According to rev-vdW-DF2, a 2D form of monoclinic MnNi₂Cl₆ [C2/m, no. 12] (thickness 1 layer) has an electron affinity (EA) of 5.77 eV.
At the r2SCAN meta-GGA level, Er substituting for Sc (Er_Sc) (site 2 of 2) in rhombohedral Sc₂InAlO₆ [R3, no. 146] (site fraction 1/8) shows a net spin magnetic moment per cell of 3 μB and a maximum spin magnetic moment on a single atom of 2.943 μB.
According to DFT (PBE), a slab cut parallel to the (001) plane of LiAg₂ (~14 Å thick ({0001} of the parent hexagonal lattice), outermost Ag replaced by Cd) has an electron work function of 3.82 eV.
At the PBE+D3(BJ) level, the (110) surface plane of zinc-blende gallium(III) phosphide [F-43m, no. 216] (5.8 Å thick film) shows a VBM depth below vacuum of 5.37 eV. When it is measured, the ionisation energy is 6.01 eV ((110) face).